DFT results

r2SCAN gives cubic Ni7Zn6Ge2 in Fd-3m a phonon cutoff frequency of 276 cm⁻¹, an average phonon wavenumber of 173 cm⁻¹, a ΘD from the first moment of the phonon DOS of 332 K, a widest phononic band gap of 0 cm⁻¹, an E_ZPE of 32.2 meV per atom and a constant-volume specific heat capacity at 298 K of 0.370 J g⁻¹ K⁻¹.
In experiments on SrMn2P2 (trigonal CaAl2Si2-type, P-3m1), the Debye temperature is 329 K (single crystal, calorimetric, heat capacity). r2SCAN predicts that tetragonal SrMn2P2 in I4/mmm has a phonon cutoff frequency of 343 cm⁻¹, a frequency of the uppermost LO branch as q → 0 of 341 cm⁻¹, an average phonon wavenumber of 193 cm⁻¹, a ΘD from the first moment of the phonon DOS of 370 K, a widest phononic band gap of 45 cm⁻¹ and an E_ZPE of 35.9 meV per atom.
r2SCAN and r2SCAN+rVV10 gives tetragonal AuInTe2 in I-42m (remark: signs depend on the cell's orientation) a r41^ion of 0.66 pm/V and a r63^ion of -0.02 pm/V.
r2SCAN gives orthorhombic InP4N7 in Pmn21 a stiffness matrix element C44 of 83.6 GPa, a stiffness matrix element C55 of 96.6 GPa and a stiffness matrix element C66 of 95.2 GPa.
r2SCAN gives hexagonal CsV3O6(SeO3)2 in P63 (temp. 600 K) a frequency ω at which the normalized cumulative κL of 100 nm grains reaches 50% of 46 cm⁻¹ and a frequency ω at which the normalized cumulative κL of 100 nm grains reaches 90% of 432 cm⁻¹.
r2SCAN and r2SCAN+rVV10 gives tetragonal HgAl2Te4 in I-4 a highest LO frequency of the IR-active modes of 338 cm⁻¹.
r2SCAN+SOC predicts that p-type transport in tetragonal AgInGeSe4 in I-4 has a S at carrier concentration 1e+18 cm⁻³ and T = 300 K of 573 μV K⁻¹, a S at carrier concentration 1e+19 cm⁻³ and T = 300 K of 378 μV K⁻¹, a S at carrier concentration 1e+20 cm⁻³ and T = 300 K of 203 μV K⁻¹ and a S at carrier concentration 1e+21 cm⁻³ and T = 300 K of 89 μV K⁻¹.
HSE06+SOC predicts that p-type transport in monoclinic Ag2P2O5F2 in C2/c has a S at carrier concentration 1e+18 cm⁻³ and T = 900 K of 824 μV K⁻¹, a S at carrier concentration 1e+19 cm⁻³ and T = 900 K of 625 μV K⁻¹, a S at carrier concentration 1e+20 cm⁻³ and T = 900 K of 427 μV K⁻¹ and a S at carrier concentration 1e+21 cm⁻³ and T = 900 K of 230 μV K⁻¹.